Simulation summary

[DFT (r2SCAN)] NdTiTaO6 (neodymium titanium tantalum oxide) (Pna21) (remark: without LO-TO splitting): maximum zone-center phonon frequency (no LO-TO splitting) = 855 cm^-1
[r²SCAN+D4] BiOBr2 (C2/m) (remark: without LO-TO splitting): maximum zone-center phonon frequency (no LO-TO splitting) = 486 cm^-1
[r²SCAN+rVV10] AgTe (P21/c) (remark: without LO-TO splitting): maximum zone-center phonon frequency (no LO-TO splitting) = 165 cm^-1
[DFT (r2SCAN)] BiCa6AsN2 (Fm-3m) (remark: without LO-TO splitting): maximum zone-center phonon frequency (no LO-TO splitting) = 443 cm^-1
[DFT (r2SCAN)] AsPO4 (Cm) (remark: without LO-TO splitting): maximum zone-center phonon frequency (no LO-TO splitting) = 1070 cm^-1
[DFT (r2SCAN)] AlRhO3 (aluminum rhodium oxide) (C2/m) (remark: without LO-TO splitting): maximum zone-center phonon frequency (no LO-TO splitting) = 798 cm^-1
[DFT (r2SCAN)] WOBr3 (P21/c) (remark: without LO-TO splitting): maximum zone-center phonon frequency (no LO-TO splitting) = 542 cm^-1
[DFT (r2SCAN)] Rb2CaSn3O8 (rubidium calcium tin oxide) (R-3m) (remark: without LO-TO splitting): maximum zone-center phonon frequency (no LO-TO splitting) = 555 cm^-1
[r²SCAN+rVV10] CsBiS2 (cesium bismuth sulfide) (R-3m) (remark: without LO-TO splitting): maximum zone-center phonon frequency (no LO-TO splitting) = 257 cm^-1
[r²SCAN+rVV10] Ba3B2C4N4 (C2/m) (remark: without LO-TO splitting): maximum zone-center phonon frequency (no LO-TO splitting) = 1959 cm^-1
[r²SCAN+rVV10] SiO2 (I-4m2) (remark: without LO-TO splitting): maximum zone-center phonon frequency (no LO-TO splitting) = 1178 cm^-1 [measured: SiO2 (P42/mnm): highest zone-centre phonon 966.2 cm⁻¹ (Raman)]
[DFT (r2SCAN)] LaSBr (P21/c) (remark: without LO-TO splitting): maximum zone-center phonon frequency (no LO-TO splitting) = 304 cm^-1
[DFT (r2SCAN)] ordered Sn0.5Ge0.5S (R3m) (remark: without LO-TO splitting): maximum zone-center phonon frequency (no LO-TO splitting) = 347 cm^-1
[r²SCAN+rVV10] K3ScCl6 (P21/c) (remark: without LO-TO splitting): maximum zone-center phonon frequency (no LO-TO splitting) = 359 cm^-1
[r²SCAN+rVV10] NaNbO3 (R3c) (remark: without LO-TO splitting): maximum zone-center phonon frequency (no LO-TO splitting) = 921 cm^-1
[DFT (r2SCAN)] RbBe2F5 (rubidium beryllium fluoride) (R32) (remark: without LO-TO splitting): maximum zone-center phonon frequency (no LO-TO splitting) = 980 cm^-1
[r²SCAN+rVV10] Y2PtSe2 (yttrium platinum selenide) (R-3m) (remark: without LO-TO splitting): maximum zone-center phonon frequency (no LO-TO splitting) = 214 cm^-1
[DFT (r2SCAN)] RbB3O5 (I-4) (remark: without LO-TO splitting): maximum zone-center phonon frequency (no LO-TO splitting) = 1378 cm^-1
[DFT (r2SCAN)] chernovite (YAsO4) (remark: without LO-TO splitting): maximum zone-center phonon frequency (no LO-TO splitting) = 884 cm^-1 [measured: highest zone-centre phonon 888 cm⁻¹ (powder, Raman)]
[DFT (r2SCAN)] olivine-type SnMg2Se4 (remark: without LO-TO splitting): maximum zone-center phonon frequency (no LO-TO splitting) = 303 cm^-1
[DFT (r2SCAN)] NaCa4B3O9 (Pm) (remark: without LO-TO splitting): maximum zone-center phonon frequency (no LO-TO splitting) = 1363 cm^-1
[r²SCAN+rVV10] AgBiCdSe3 (silver bismuth cadmium selenide) (Imm2) (remark: without LO-TO splitting): maximum zone-center phonon frequency (no LO-TO splitting) = 163 cm^-1
[r²SCAN+rVV10] Na3YBr6 (sodium yttrium bromide) (P21/c) (remark: without LO-TO splitting): maximum zone-center phonon frequency (no LO-TO splitting) = 215 cm^-1
[DFT (r2SCAN)] CdGeN2 (I-42d) (remark: without LO-TO splitting): maximum zone-center phonon frequency (no LO-TO splitting) = 785 cm^-1